r²SCAN+rVV10 predicts that CsSc<sub>16</sub>Te<sub>20</sub> (#187) has an average volume per atom of 31.5 Å³ per atom.

DFT-r2SCAN predicts that Hf<sub>5</sub>Ti<sub>2</sub>N<sub>8</sub> (#71) has a bulk modulus B<sub>0</sub> of 256 GPa.

r²SCAN+rVV10 predicts that CuNbF<sub>8</sub> (#2) has a mass per unit volume of 4.00 g/cc, an energy relative to competing phases of 142 meV per atom and a cohesive energy E<sub>c</sub> of 4.35 eV/atom.

DFT-HSE06 gives tetragonal SrTiO3 (I4/mcm) an average volume per atom of 11.8 Å³ per atom. When it is measured, the volume is 11.84 Å³/atom (diffraction).